* PbCa2Sb2 in Immm: MACE-MPA-0 (machine-learned potential) average volume per atom 31 Å^3/atom
* Ti3La4O12 in R-3: PET-OMAD-S (machine-learned potential) (remark: doubtful: this method may have relaxed the cell to another structure than the given one) average volume per atom 13 Å^3/atom; vs lab value: volume 12.33 Å³/atom (diffraction)